Zr3Ti3GaBi2 (P-62m, #189)
functional: MACE-MPA-0 (machine-learned potential)
VRH shear modulus G: 61.65 GPa
E_VRH: 156.9 GPa
C11: 195.0 GPa
C12: 88.91 GPa
C13: 80.22 GPa
C33: 154.5 GPa

Hf3ZrMo2Si4 (Amm2, #38)
functional: r2SCAN
theoretical density: 9.242 g cm⁻³
mean distance to the closest neighbouring atom: 2.544 angstrom
lattice parameter a: 3.760 angstrom
length of lattice vector b: 9.426 angstrom
c-axis length: 9.439 angstrom
mean Hf–neighbor distance (6 nearest neighbors): 2.730 angstrom

Na2BaSiSe4 (I-42m, #121), Se_Na⁰, 32-atom cell
functional: HSE06
theoretical widest gap in the density of states around E_F: 1.149 eV
theoretical E_gap (HOMO-LUMO): 0.000 eV
M_tot per cell: 1 μB
max. atomic spin moment m_s: 0.552 μB

ZrTiV2Si8 (P1, #1), N_i⁰, 36-atom cell
functional: mBEEF
electronic DOS in a window of about ±0.4 eV centered on the Fermi energy: 0.409 states/eV per atom

Sr6Rh2Ag (11-20) (P-31m, #162), 7.4 Å film
functional: PBEsol
theoretical E_g: 0.00 eV

BaRuV2O8 (P-3m1), Mo substituting for V, 1 in 6
functional: vdW-DF-cx
electronic DOS in a window of about ±0.4 eV centered on the Fermi energy: 0.328 states/eV per atom
spin polarisation of the electronic states near the Fermi level: -59.35 %
M_tot per cell: 4.812 μB
max. atomic spin moment m_s: 1.031 μB

LaAu9Zn3 (P-1, #2), La_Au⁰ (12-fold site), 26-atom cell
functional: r2SCAN
average outward displacement of the defect's nearest neighbors: 0.121 angstrom
maximum host-atom displacement: 0.932 angstrom

Co2Pt2Cu (Imm2), (110) surface, 8.5 Å film
functional: SOGGA
electronic DOS in a window of about ±0.2 eV centered on the Fermi energy: 1.023 states/eV per atom
spin polarisation of the electronic states near the Fermi level: -59.35 %
max. atomic spin moment m_s: 1.876 μB

Ag2Cu3 (P42/m), neutral Ag-on-Cu antisite (next to 6 Ag and 6 Cu), 30-atom cell, Ag-rich
functional: MACE-MPA-0 (machine-learned potential)
formation energy E_f: 0.23 eV

chalcopyrite CuAlTe2, Ti_Cu, 1 in 8
functional: HSE06
remark: doubtful
theoretical widest gap in the density of states around E_F: 0.477 eV
theoretical E_gap (HOMO-LUMO): 0.477 eV
expt.: undoped CuAlTe2 (I-42d): band gap 2.06 eV

Cs4Rb4Te3Se (I4mm, #107)
functional: PBEsol
transverse wave speed c_T in a polycrystalline solid: 1.196 km s⁻¹
Debye temperature from elastic constants: 107.6 K

Y2MnFe3Ge4 (C222, #21)
functional: SevenNet-0 (machine-learned potential)
mean atomic volume: 16.7 Å3/atom